[HSE] Pd2Cd (C2/m): calculated bandgap energy = 0.0 eV
[HSE] Pb2SeTe (Fd-3m): calculated bandgap energy = 1.0 eV [lab value: PbSe0.5Te0.5 (alloy, Fm-3m): band gap 0.3 eV (300 K, optical gap)]
[HSE] In2SnS (I-42d), +4.5% (001) biaxial strain: calculated bandgap energy = 0.0 eV
[DD-r2SCANH] CaLa2PbO6 (R-3), cell parameters taken from CaLa2GeO6: calculated bandgap energy = 6.2 eV
[HSE] magnesium sesquicarbide (Pnnm), (001) biaxial strain, ε_∥ = +2%, ε_⊥ = 0: calculated bandgap energy = 2.3 eV
[mBJ] Lu2ScNbO7 (Cmcm): calculated bandgap energy = 3.3 eV
[DD-r2SCANH] BaBiSbO6 (P312), on the lattice of BaBiAsO6: calculated bandgap energy = 5.0 eV
[PBEsol+DMFT] Ag2MnCl4 (I-4): calculated bandgap energy = 3.0 eV
[r²SCAN] Ca3Ga3Si2SbO14 (P321), +1.5% (0001) biaxial strain: calculated bandgap energy = 4.2 eV
[HSE] Zr3TiO8 (I-42m), +0.8% (001) biaxial strain: calculated bandgap energy = 5.1 eV
[HSE] PuIn2 (Cmmm), (100) biaxial strain, ε_∥ = +2.25%, ε_⊥ = 0 (remark: not the ground state): calculated bandgap energy = 0.0 eV
[HSE] SrAuAs (P-6m2), +0.8% (0001) biaxial strain: calculated bandgap energy = 0.0 eV
[GW (G₀W₀@PBE)] NaPbHfNbO6 (F-43m): calculated bandgap energy = 3.5 eV
[MS-PBEl] TiCuB (P-3m1), -1.5% biaxial strain in the (0001) plane: calculated bandgap energy = 0.0 eV
[LC-ωPBE] K2LiAg3V2O8 (P-4): calculated bandgap energy = 8.5 eV
[evGW0@r2SCAN] scandium niobate (Cmmm), uniaxially strained by +1.6% along [100]: calculated bandgap energy = 3.8 eV [lab value: unstrained ScNbO4 (monoclinic wolframite-type, P2/c): band gap 4.8 eV (powder, UV-vis diffuse reflectance)]
[MS-B86bl] Ta2NbSiC4 (P3m1): calculated bandgap energy = 0.0 eV
[sX-LDA] BaSeCl (C2/m), cell parameters taken from BaSCl: calculated bandgap energy = 2.4 eV
[HSE] Mn2Al3Ga3 (C222), +1.2% (001) biaxial strain: calculated bandgap energy = 0.0 eV
[GGA-PBEsol] RbCoGaF6 (P-31c): calculated bandgap energy = 0.0 eV
[PBEsol+D3(BJ)] AlInBi4Se8 (P2/m): calculated bandgap energy = 0.0 eV
[HSEsol] Mg4IrPtAl2 (P-6m2): calculated bandgap energy = 0.0 eV
[HSE] TaIr2In (P4/mmm), cell parameters taken from TaCo2In: calculated bandgap energy = 0.0 eV
[HSE] Ge2Bi2S2Te3 (R3m), -1.6% (0001) biaxial strain: calculated bandgap energy = 0.6 eV
[HISS+SOC] Rh2AgGe (P4/mmm), P4/mmm order with 33% unlike pairs: calculated bandgap energy = 0.0 eV
[HSE] chalcopyrite magnesium germanium arsenide, 0.5 GPa: calculated bandgap energy = 1.6 eV
[SCAN] CsHgGaF6 (P312): calculated bandgap energy = 3.8 eV
[LDA] RbKCu2C4 (P-4m2), at 2 GPa: calculated bandgap energy = 1.7 eV
[HSE] Li3AgH4Se4 (P2): calculated bandgap energy = 3.3 eV
[HSE] U2PdC2 (I4/mmm): calculated bandgap energy = 0.0 eV
[r2SCAN+D3(BJ)] CH2ClI (Pna2_1), (001) biaxial strain, ε_∥ = +1%, ε_⊥ = 0: calculated bandgap energy = 3.8 eV
[r²SCAN] BaMoWO6 (P-31c): calculated bandgap energy = 0.0 eV